Simulation summary

Crystal  Symmetry  experimental value  Functional  Volume per atom [Å3/atom]
cubic Ti5Cu3  Im-3m, No. 229  -  DFT (PBEsol)  14.4
trigonal NbWHfC3  P3m1, No. 156  -  HSE06 hybrid DFT  14.0
trigonal Ga3AlN3As  P3m1, No. 156  -  r2SCAN meta-GGA  13.5
orthorhombic ruthenium diboride (RuB2)  Pmmn, No. 59  volume = 8.97 Å³/atom (diffraction)  MACE-MPA-0 (machine-learned potential)  8.9